Simulation summary

According to HSEsol, In₂AuCl₃ (space group P3̄m1) (pressurized to 3 GPa) has a computed electronic band gap of 1.40 eV. At the MACE-MPA-0 (machine-learned potential) level, NbAl (space group P4/mmm) shows a volume of 16.9 Å3/atom. At the HSEsol level, GaAs (space group F4̄3m) (lattice parameters set to GaP values) shows a computed electronic band gap of 1.82 eV. When unstrained GaAs (zincblende, F-43m) is measured, the band gap is 1.42 eV (300 K, spectroscopic ellipsometry). At the PBE+D3(BJ) level, ZrGeTe₄ (space group Cmc2₁) (uniaxially strained by -1.2% along [001]) shows a strain energy E_s of 0.998 meV atom⁻¹ and a σ_uniaxial (tensile > 0) of -0.907 GPa. According to PET-OMat-S (machine-learned potential), ReCuPt4Ga2 (space group R-3m) has an elastic modulus C11 of 237.6 GPa, an elastic modulus C12 of 186.4 GPa, an elastic modulus C13 of 156.3 GPa, an elastic modulus C33 of 212.7 GPa and an elastic modulus C44 of 7.97 GPa. At the r2SCAN meta-GGA level, Ba2HfSnSe6 (space group P-3m1) (remark: doubtful: the gap is so narrow that the bands may be crossed or inverted) shows a computed electronic band gap of 0.13 eV. According to optB88-vdW, Mn₂AsBr (space group P3m1) has a volume of 22.7 Å3/atom. At the DFT (PBEsol) level, Ag2CaSiO4 (space group I-42m) shows a formation enthalpy of -1.84 eV/atom.